Computed values

PBEsol predicts that LaNbO₄ (lanthanum niobate) [P-4m2, tetragonal] (with the lattice vectors of YNbO₄) has an average nearest-neighbour interatomic distance of 2.129 Å and an average distance from the La site to its 4 nearest neighbors of 2.266 Å.

HSE06@PBE predicts that InGa₃B₄O₁₂ [R32, rhombohedral] has a theoretical lowest direct band-gap energy E_dir of 4.320 eV.

PBEsol predicts that Zr₄In₂BO [P-3m1, trigonal] (with the lattice vectors of Ti₄In₂BO) has a density of states at the Fermi level of 0.494 states/eV per atom.

HSE06@PBE predicts that Sn₂BiNbO₆ [Pmm2, orthorhombic] has a theoretical energy gap of 2.64 eV.

PBE predicts that Na₂PtO₂ [Immm, orthorhombic] (under uniaxial strain of +0.5% in the [001] direction) has a distance from oxygen to the furthest atom in its first coordination sphere of 2.069 Å and a mean strain normal to the load axis of -0.106 %.

r2SCAN gives InGa₂Al₃N₆ [Cm, monoclinic] (under uniaxial strain of +0.5% in the [001] direction) a distance from nitrogen to the furthest atom in its first coordination sphere of 2.158 Å and a mean strain normal to the load axis of -0.101 %.

r2SCAN predicts that a sheet of MoO3 (-1% biaxial strain in its plane) has an electron affinity χ of 6.80 eV.

r2SCAN predicts that KLaZr₂O₆ [Amm2, orthorhombic] has a theoretical energy gap of 3.81 eV.

PBEsol gives B2 ScAg [Pm-3m] a volume per atom of 19.4 Å³ per atom. As measured, it has a volume of 19.86 Å³/atom (diffraction).

PBEsol predicts that a two-dimensional structure of MoReS₄ (remark: without LO-TO splitting) has a highest Γ-point phonon frequency of 414 1/cm.

PET-OMat-S (machine-learned potential) predicts that Ti₄ZnGaC₂ [P-6m2, hexagonal] has a heat of formation of -0.69 eV/atom.

PBEsol predicts that Cu5NiSn2 [Pm] has a shortest Cu nearest-neighbour distance of 2.545 Å and a distance from copper to the furthest atom in its first coordination sphere of 2.883 Å.

r2SCAN+SOC predicts that AuCu3-type ThSn₃ has a heat of formation of -0.42 eV/atom.

GFN1-xTB (tight binding) predicts that W3SnS8 [Imm2] has a theoretical energy gap of 0.00 eV.

r2SCAN predicts that ordered Hf₀.₅Ti₀.₅O₂ [P-4m2, tetragonal] has a volume per atom of 10.5 Å³ per atom.

PBEsol gives Li₂TaNbO₆ [R-3, rhombohedral] a harmonic average of the effective mass of holes over crystal directions of 1.797 m0, a Hill-averaged shear modulus GH of 99.41 GPa, a VRH Young's modulus of 243.9 GPa, an elastic constant C11 of 270.3 GPa and an elastic constant C12 of 51.69 GPa.

PBEsol predicts that thortveitite-type In2Ge2O7 [C2/m] (+1.5% biaxial strain in the (001) plane) has a volume per atom of 13.2 Å³ per atom. In experiments on unstrained In2Ge2O7 (C2/m), the volume is 12.73 Å³/atom (300 K, diffraction).

PBE predicts that ordered Hf₀.₈Zr₀.₂N [R-3m, rhombohedral] (+3% isotropic strain within the (010) plane) has a theoretical energy gap of 0.00 eV.

PBE predicts that SmMn₅Ga₇ [Imm2, orthorhombic] has a heat of formation of -0.22 eV/atom.

PBEsol predicts that a two-dimensional structure of Mg₂Br₃F (remark: doubtful) has an ionization potential (IP) of 6.20 eV.

AM05 predicts that ordered Mg₀.₂Zn₀.₈O [I-4m2, tetragonal] has an effective mass of electrons of 0.20 m0.

HSE06@PBE gives a sheet of MoW3S2Se6 (+2% biaxial strain in its plane) a theoretical lowest direct band-gap energy E_dir of 1.911 eV.

PBE gives MnOsPtGa [R3m, rhombohedral] (under uniaxial strain of +3% in the [0001] direction) a mean strain normal to the load axis of -0.770 %.

r2SCAN gives ordered Hf₀.₇₅Zr₀.₂₅O₂ [Cmmm, orthorhombic] a distance from zirconium to the furthest atom in its first coordination sphere of 2.200 Å.

rev-vdW-DF2 predicts that CuFeI₄ [Cm, monoclinic] (-4.5% isotropic strain within the (001) plane) has a volume per atom of 28.3 Å³ per atom.

PBEsol predicts that LiInO₂ (lithium indium oxide) [P-6m2, hexagonal] (under a pressure of 4 GPa, starting symmetry P-6m2) has a theoretical lowest direct band-gap energy E_dir of 0.919 eV.

HSE06 gives chalcopyrite silver aluminum telluride a theoretical lowest direct band-gap energy E_dir of 2.109 eV. Experimentally, it has a band gap of 2.2 eV (chalcopyrite).

PBEsol gives Zr4HfO10 [R-3m] a theoretical lowest direct band-gap energy E_dir of 3.711 eV.

LDA gives Ga5SbN4As2 [P3m1] (remark: doubtful: it includes the strain energy of another functional's geometry) a heat of formation of -0.27 eV/atom.

r2SCAN gives In₃Ga₂AlP₆ [Cm, monoclinic] (+2% axial strain along [100] at fixed cross-section) a theoretical lowest direct band-gap energy E_dir of 1.264 eV.

GFN1-xTB (tight binding) predicts that lonsdaleite germanium (+2.4% isotropic strain within the (0001) plane) (remark: without LO-TO splitting) has a highest Γ-point phonon frequency of 218 1/cm. When unstrained Ge (4-layer polytype, P63/mmc) is measured, the highest zone-centre phonon is 299 cm⁻¹ (powder, Raman).

PET-OMat-S (machine-learned potential) predicts that ZrO2 [P42/nmc] has a softest optical mode frequency at q = 0 (negative if unstable) of 92.12 1/cm.